Calculated properties

HSE06 gives KAu$_2$P (I$\bar{4}$2d, #122) ((001) biaxial strain, ε = -0.75%) (remark: doubtful) a theoretical smallest direct gap of 1.362 eV, a hole mass (harmonic mean over directions) of 0.305 m_e, an energy relative to the unstrained cell of 0.237 meV/atom and a mean in-plane stress, positive in tension of -0.154 GPa.
Measurements on unstrained CeCo3B2 (P6/mmm) find a band gap of 0 eV (a metal, no gap). r2SCAN predicts that CeCo₃B₂ (P6/mmm, #191) (under biaxial strain of +2% in the (0001) plane) has a theoretical band gap of 0.00 eV.
optPBE-vdW gives Ni$_5$Al$_3$ (P3m1, #156) (without spin polarization) a density of states within about 0.4 eV of the Fermi level of 1.306 states/eV per atom and an energy relative to the ferromagnetic start of 13.86 meV per Ni atom.
PBEsol+U gives HgGaF$_5$ (Immm, #71) a theoretical smallest direct gap of 2.386 eV.
PBEsol gives MgPt$_2$Ni (P4/mmm, #123) (AFM, alternating (001) planes) a lattice constant a of 3.895 Å, a lattice constant c of 3.662 Å, a density of 14.14 g/cm³ and a mean distance to the nearest neighbour of 2.673 Å.
r2SCAN predicts that Sc$_4$CoCu$_3$ (P4/mmm, #123) ((001) biaxial strain, ε = -2.4%) has a theoretical band gap of 0.00 eV.
LDA predicts that AsSb$_5$ (Cm, #8) ((001) biaxial strain, ε = -2.4%) has a density of states within about 0.2 eV of the Fermi level of 0.134 states/eV per atom.
optB88-vdW gives W$_2$Ti$_2$Se$_3$Te$_5$ (P3m1, #156) a density of states within about 0.4 eV of the Fermi level of 0.414 states/eV per atom.
MACE-MPA-0 (machine-learned potential) predicts that LiLuPtGe (F$\bar{4}$3m, #216) has a lowest optical phonon at the zone centre (negative if imaginary) of 126.9 cm⁻¹.
PBEsol gives BaIrRh$_2$In$_4$ (R$\bar{3}$m, #166) ((11$\bar{2}$0) biaxial strain, ε = +4.5%) a volume of 23.4 Å³ per atom.
PBEsol gives Pd$_3$Al (Pm$\bar{3}$m, #221) (in the unit cell of Pd$_3$Sn) a density of states within about 0.2 eV of the Fermi level of 0.883 states/eV per atom, a mean Fermi velocity of 3.213 10⁵ m/s, a shear modulus (Hill average) of 41.53 GPa, a Young's modulus (Hill average) of 111.0 GPa, an elastic constant C11 of 144.1 GPa and an elastic constant C12 of 96.94 GPa.
Measurements on InBr (Cmcm) find a volume of 32.67 Å³/atom (diffraction). LDA gives indium monobromide (Cmcm, #63) a volume of 29.1 Å³ per atom.
PBEsol predicts that SrAsH (R3m, #160) ((0001) biaxial strain, ε = +0.75%) has a hole mass (harmonic mean over directions) of 0.228 m_e, a median energy of the optical transitions of 3.612 eV, an energy relative to the unstrained cell of 0.507 meV/atom and a mean in-plane stress, positive in tension of 0.542 GPa.
HSE06+D3 gives Sc$_3$SbSe$_2$Te$_4$ (Pm, #6) an onset of strong absorption (10 per μm) of 2.262 eV, a reflectance at 589 nm of 36.30 %, a refractive index at 589 nm of 4.026, a refractive index at 193 nm of 1.425 and an extinction coefficient at 193 nm of 1.768.
vdW-DF-cx predicts that scandium oxide chloride (Pmmn, #59) has a mean electron mass of 1.76 electron masses.
rVV10 predicts that C$_8$H$_6$BrN$_3$O$_2$ (P$\bar{1}$, #2) (at 4 gigapascals) has a lowest optical phonon at the zone centre (negative if imaginary) of 57.51 cm⁻¹.
HSE06 predicts that CuSn$_2$ (Fm$\bar{3}$m, #225) (in the unit cell of IrSn$_2$) has a bulk modulus of 86 GPa.
r2SCAN+D3(BJ) predicts that C$_8$H$_{18}$N$_2$Te$_4$ (C2/m, #12) (at 1 gigapascals) has a mean electron mass of 1.39 electron masses.
HSE06 gives V$_4$CoSe$_8$ (C2/m, #12) a density of states within about 0.4 eV of the Fermi level of 0.178 states/eV per atom, a spin polarisation near the Fermi level of 87.65 % and a largest spin moment on one atom of 1.741 μB.
MEAM (force field) gives MnFe4 (C2/m) (+2.4% biaxial strain in the (001) plane) an energy relative to the unstrained cell of 13.28 meV/atom and a mean in-plane stress, positive in tension of 7.182 GPa.
r2SCAN-L gives TaNbRu2Co4 (Pmm2) (remark: doubtful: it includes the strain energy of another functional's geometry) an energy of formation of -0.13 eV per atom.
r2SCAN gives W$_3$CrB$_4$ (Imm2, #44) (uniaxially strained by +1.5% along [100], zero transverse strain) a mean distance to the nearest neighbour of 2.078 Å, a shortest distance from W to its first shell of neighbours of 2.296 Å and a longest distance from W to its first shell of neighbours of 2.522 Å.
r2SCAN predicts that PdAl (P213) has a Poisson's ratio (Hill average) of 0.315, a longitudinal speed of sound in a polycrystal of 5.808 km/s, a transverse speed of sound in a polycrystal of 3.021 km/s and an elastic Debye temperature of 413.8 K.
HSE06 predicts that SrPtBr$_6$ (R$\bar{3}$, #148) has a density of 5.023 g/cm³, a mean distance to the nearest neighbour of 2.556 Å, a lattice constant a of 6.800 Å, a lattice constant c of 18.88 Å and a mean distance from the Pt site to its 6 nearest neighbours of 2.472 Å.